First-principles data

With mBJ, we obtain for orthorhombic BaI2 [Pnma] a calculated direct band gap of 4.119 eV. With DFT (PBEsol), we obtain for CrN$_3$Nb$_2$ [P$\bar{6}$m2, no. 187] (keeping the Nb$_2$MoN$_3$ lattice) a net spin moment of 0.22 μ_B/atom. Calculations on LaO$_4$Ta [P$\bar{4}$m2, no. 115] with r2SCAN meta-GGA yield a formation energy per atom of -3.14 eV per atom. In experiments on NTi (Fm-3m), the C44 is 163 GPa (cubic), the Poisson's ratio is 0.222 (ceramic, hot isostatically pressed at 180 MPa, about 99.3% dense, vibrating discs), the longitudinal speed of sound is 9.4 km/s (Brillouin scattering), the transverse speed of sound is 5.72 km/s (Brillouin scattering) and the Debye temperature is 636 K (B1, calorimetric, computed per mole of metal atoms only, low-temperature specific heat). With DFT (PBE), we obtain for osbornite (NTi) an elastic constant C$_{44}$ of 162.4 GPa, a Poisson's ratio (Hill) of 0.228, a longitudinal wave velocity of the polycrystalline aggregate of 9.897 km s⁻¹, a shear sound speed (polycrystalline) of 5.878 km s⁻¹ and a Debye temperature from elastic constants of 912.3 K. Calculations on CuPt-ordered GaAlAs2 [R3m] (-1.5% uniaxial strain along [0001]) with DFT-LDA yield a strain energy of 2.103 meV/atom and an axial stress under uniaxial loading (tensile positive) of -1.985 GPa. With PET-OMAD-S+D3(BJ) (machine-learned potential), we obtain for ScInGaAlS6 [R3] (-1% biaxial strain in the (11-20) plane) a strain energy of 1.743 meV/atom and an avg. in-plane stress (+ = tension) of -1.476 GPa. Calculations on ordered Sc$_{0.25}$Ga$_{0.25}$Al$_{0.5}$N [P$\bar{4}$2m, no. 111] (under biaxial strain of +1.6% in the (001) plane) with DFT (PBEsol) yield a mean atomic volume of 11.7 Å³/atom. With DFT (PBE), we obtain for Co$_{14}$Ni$_3$SrY [R3m, no. 160] a mean atomic volume of 12.9 Å³/atom. With DFT (PBE), we obtain for ordered Cd$_{0.75}$Hg$_{0.25}$S$_{0.75}$Se$_{0.25}$ [Pm, no. 6] (-1.5% [001] uniaxial strain) a calculated direct band gap of 0.468 eV. With DFT (PBEsol), we obtain for CoNiGeSi [Pmc21] (-4.5% uniaxial strain along [100]) a mean atomic volume of 12.1 Å³/atom. With r2SCAN meta-GGA, we obtain for TiTaNbCo9 [Amm2] (remark: doubtful) a net spin moment of 0.54 μ_B/atom. Calculations on TiPt2NiSi4 [Pm] (-1% biaxial strain in the (010) plane) with DFT (PBE) yield a DOS near E$_F$ (about ±0.2 eV) of 0.559 states/eV per atom, a strain energy of 1.623 meV/atom and an avg. in-plane stress (+ = tension) of -1.904 GPa. With DFT (PBEsol), we obtain for ordered In$_{0.5}$Ga$_{0.5}$AlO$_3$ [Cm, no. 8] ((010)-plane biaxial strain: +4.5%, cell clamped out of plane) an average nearest-neighbor distance of 1.893 Å, a shortest O–neighbor distance in the first coordination shell of 1.802 Å and a distance from oxygen to the furthest atom in its first coordination sphere of 2.248 Å. In experiments on HfO2 (P21/c), the volume is 11.53 Å³/atom (diffraction). With DFT-LDA, we obtain for baddeleyite-type HfO$_2$ a mean atomic volume of 11.0 Å³/atom. In experiments on CaF2 (Fm-3m), the band gap is 12.2 eV (fluorite, low temperature). Calculations on fluorite CaF$_2$ with GW (G0W0@PBE) yield a calculated E$_g$ of 10.69 eV. With DFT (PBEsol), we obtain for Co$_3$NiRu$_2$Ta$_2$ [C2/m, no. 12] a formation energy per atom of -0.22 eV per atom. Calculations on Ga$_4$N$_3$P [P$\bar{4}$3m, no. 215] (under biaxial strain of -1% in the (111) plane) with DFT (PBEsol) yield a mean atomic volume of 13.1 Å³/atom. With MACE-MPA-0 (machine-learned potential), we obtain for CaO$_6$PbRu$_2$ [P4/mmm, no. 123] a min. optical phonon freq. at Γ (imag. as negative) of -111.5 1/cm. Calculations on Co$_3$Mn$_9$Ta$_4$ [P$\bar{6}$m2, no. 187] with DFT (PBE) yield a net spin moment of 1.17 μ_B/atom. In experiments on unstrained BN (hexagonal, AA' stacking, P63/mmc), the highest zone-centre phonon is 1366 cm⁻¹ (Raman spectroscopy). With rev-vdW-DF2, we obtain for h-BN [P63/mmc] (-1% biaxial strain in the (0001) plane) (remark: without LO-TO splitting) a top zone-centre optical mode of 1402 1/cm. Calculations on P$_4$Ta [P4/mmm, no. 123] with rev-vdW-DF2 (remark: doubtful) yield a DOS near E$_F$ (about ±0.4 eV) of 0.355 states/eV per atom. With MACE-MPA-0+D3(BJ) (machine-learned potential), we obtain for wurtzite InSb [P63mc] (+1.6% biaxial strain in the (0001) plane) a strain energy of 4.950 meV/atom and an avg. in-plane stress (+ = tension) of 1.390 GPa. Calculations on Cu$_2$La$_2$SnZn [Pc, no. 7] with PET-OMat-S (machine-learned potential) yield a formation energy per atom of -0.39 eV per atom. Measurements on PbTe (Fm-3m) find a volume of 33.73 Å³/atom (diffraction). With DFT (PBEsol), we obtain for altaite (PbTe) a mean atomic volume of 33.4 Å³/atom.